DFT results

formula & symmetry & system & theory & result & experiment \\
\hline
Se2S7 & P1 & - & PET-OMAD-S+D3(BJ) (machine-learned potential) & incompressibility 25 GPa & - \\
orthorhombic NbWMo$_{2}$ & Cmm2 & - & PET-MAD-S 1.6 (machine-learned potential) & min. optical phonon freq. at Γ (imag. as negative) 93.53 1/cm & - \\
orthorhombic Ti$_{3}$Ge$_{2}$Si$_{4}$ & C222 & - & optB88-vdW & volume per atom 15.2 Å^3/atom & - \\
monoclinic RuPtNi$_{2}$Si$_{4}$ & Pm & - & DFT-r2SCAN & DOS within ~0.4 eV of E$_{F}$ 0.294 states/eV per atom & - \\
monoclinic ordered Hg$_{0.5}$Zn$_{0.5}$S & Cm & neutral vacant sulfur site (next to 3 Hg and 1 Zn), +0.5% biaxial strain in the (10$\bar{1}$0) plane of the ordered structure, 32-atom supercell & PBE0@PBE & theoretical maximum gap around the Fermi energy 3.041 eV; theoretical energy gap between occupied and unoccupied states 3.041 eV & - \\
(11$\bar{2}$0)-oriented trigonal TiSnSe surface & P3m1 & 5.0 Å thin film & DFT-PBEsol & WF 4.15 eV & - \\
trigonal ZrTa$_{2}$C$_{3}$ & P$\bar{3}$m1 & substitutional titanium impurity at the zirconium site, substitution level 1/4 & DFT-r2SCAN & lattice parameter a 3.188 angstrom; cell parameter along the c axis 7.825 angstrom; average distance from the impurity site to the 6 nearest atoms 2.260 angstrom; atomic volume change ΔΩ/Ω$_{0}$ -1.712 % & - \\
rhombohedral Zn$_{2}$PBr & R3m & - & PET-OMat-S+D3(BJ) (machine-learned potential) & volume per atom 23.3 Å^3/atom & - \\
SiO2 & C2221 & (110) surface, 8.8 Å film & HSE06@PBE & theoretical minimum direct band gap 4.656 eV & bulk SiO2 (P42/mnm): optical gap = 8.75 eV (single crystal, 290 K, optical absorption threshold) \\
trigonal Pd$_{6}$Si$_{2}$Ge & P3 & neutral vacant silicon site (site 2 of 2), 27 atoms per supercell, pure elements as reference & DFT-PBEsol & formation energy E$_{f}$ 2.95 eV & - \\
orthorhombic SrI$_{2}$ & Pnma & - & DFT-PBE & theoretical maximum gap around the Fermi energy 3.827 eV; theoretical energy gap between occupied and unoccupied states 3.827 eV & - \\
ordered AlTe0.25Se0.25S0.5 & P3m1, #156 & P replacing S (site 1 of 2), 1 in every 8 substituted & SevenNet-l3i5+D3(BJ) (machine-learned potential) & energy of substitution 2.09 eV & - \\